Calculated properties

DFT-PBE gives mikasaite (Fe₂S₃O₁₂) (+2% isotropic strain within the (0001) plane) a net magnetic moment of 0.6 μB/atom.
PET-OMAD-S (machine-learned potential) predicts that In2GaBi3 in P3m1 has a shear modulus (Hill average) of 14.16 GPa, a Young's modulus (Hill average) of 37.49 GPa, an elastic constant C11 of 56.78 GPa, an elastic constant C12 of 25.66 GPa, an elastic constant C13 of 22.70 GPa and an elastic constant C33 of 64.09 GPa.
DFT (LDA) predicts that Ba₂AgAuBi₂ in P6̄m2 has a lowest optical phonon at the zone centre (negative if imaginary) of 17.15 cm⁻¹.
DFT (r2SCAN) gives PbZnSe₂ in R3̄m (-1.2% isotropic strain within the (0001) plane) (remark: doubtful) a density of states within about 0.2 eV of the Fermi level of 0.031 states/eV per atom.
DFT-PBEsol gives GaNbC₂ in P6₃mc (+3% biaxial strain parallel to (112̄0), zero out-of-plane strain) a mean distance to the nearest neighbour of 2.046 Å, a shortest distance from Ga to its first shell of neighbours of 2.100 Å and a longest distance from Ga to its first shell of neighbours of 2.176 Å.
PBE+D3(BJ) gives beta-cristobalite-type GeO₂ in I4̄2d a formation energy of -1.6 eV/atom. When GeO2 (phase not stated) is measured, the formation enthalpy is -580 kJ/mol (298 K).
DFT-PBEsol gives Co₂Ni₂SnGe in P3m1 (at p = 5 GPa) a volume of 12 Å³/atom.
DFT-PBE gives VNiSi in F-43m (+2.25% shear strain between [001] and [110]) a computed band gap of 0.0 eV.
GW (G₀W₀@PBE) predicts that alpha-Li₂O has a computed band gap of 7.3 eV. When it is measured, the band gap is 8.0 eV.
HSE06@PBE predicts that a sheet of WSeTe (remark: doubtful) has an ionization energy of 5.4 eV.
hybrid DFT (HSE06) predicts that HgCd₄S₃Se₂ in R3m has a computed band gap of 1.1 eV.
DFT-PBE gives Pd₃CuSn₄ in P3̄m1 (lattice fixed to that of Au₃CuSn₄) a mean distance to the nearest neighbour of 2.778 Å and a mean distance from the Pd site to its 8 nearest neighbours of 2.843 Å.
MACE-MPA-0+D3(BJ) (machine-learned potential) gives Zn₂SnSiO₆ in R3 (+3% isotropic strain within the (0001) plane) a volume of 11 Å³/atom.
SevenNet-0 (machine-learned potential) predicts that a sheet of CdCoBr4 (-2% biaxial strain in its plane) has an energy relative to the unstrained cell of 4.620 meV/atom and a mean in-plane stress, positive in tension of -0.860 N/m.
DFT (LDA) predicts that Al₃AsSb₂ in Imm2 (+2.4% biaxial strain parallel to (001), zero out-of-plane strain) has a lowest optical phonon at the zone centre (negative if imaginary) of 68.08 cm⁻¹.
vdW-DF-cx predicts that GeSi2O6 in C2 (-2.25% biaxial strain in the (100) plane) has a computed smallest direct gap of 4.460 eV.
SevenNet-l3i5+D3(BJ) (machine-learned potential) predicts that CdZnSe2 in P3m1 has a volume of 26 Å³/atom.
PW91 gives Sc₂InGaO₆ in R3 (R3 ordering, 75% unlike pairs) a computed band gap of 3.2 eV.
DFT-PBE gives a 2D form of ordered Hg₀.₅Zn₀.₅Cl₂ an ionization energy of 7.5 eV.
PET-MAD-S 1.6 (machine-learned potential) predicts that YSc₄GaN₆ in P4mm (at p = 3 GPa) has a volume of 12 Å³/atom.
DFT-PBEsol gives TaSi₂CGe₂ in P3m1 (at p = 6 GPa) (remark: doubtful: the cells may differ in a second way, such as a distortion that only some of them made, so their differences needn't come from the stated change) a change in volume of -4.692 %.
EAM (force field) gives β-NiAl a volume of 11 Å³/atom. Measurements on it find a volume of 11.96 Å³/atom (diffraction).
DFT (r2SCAN) gives Y3GeN3O2 in Fmm2 a hole mass (harmonic mean over directions) of 0.977 m_e.
PET-OMAD-S (machine-learned potential) predicts that MgSnSSe in R3m has a formation energy of -0.9 eV/atom.
HSE06@PBE gives rhombohedral SbI3 in R-3 (at 4 GPa) a computed smallest direct gap of 2.466 eV. Experimentally, SbI3 (R-3) at ambient pressure has a band gap of 2.3 eV.
DFT (r2SCAN) gives Mn2Fe3Ni7 in Fmmm (+1% biaxial strain in the (001) plane, other dimensions held) a net magnetic moment of 1.7 μB/atom.
revTPSS gives WTiSiGe in Pmm2 (remark: doubtful: it includes the strain energy of another functional's geometry) a formation energy of -0.3 eV/atom.
DFT-PBE predicts that Na₅Sb₅P₆H₂ in Cm (+4.5% shear, axes [100] and [010]) has a mean distance to the nearest neighbour of 2.476 Å, a shortest distance from Na to its first shell of neighbours of 2.374 Å and a longest distance from Na to its first shell of neighbours of 3.811 Å.
DFT-PBE predicts that Ti₇Cu₃Al₄ in P4mm (-1% isotropic strain within the (001) plane) (remark: doubtful) has a largest spin moment on one atom of 0.299 μB.
PBE+D3(BJ) predicts that a sheet of Ga2SeS (remark: doubtful) has an ionization energy of 6.1 eV.
HSE06@PBE gives W3MoS4Se4 in Pmm2 (-2% biaxial strain in the (010) plane) a computed band gap of 1.3 eV.
DFT-PBEsol predicts that GaAlO₃ in R32 has a formation energy of -2.5 eV/atom.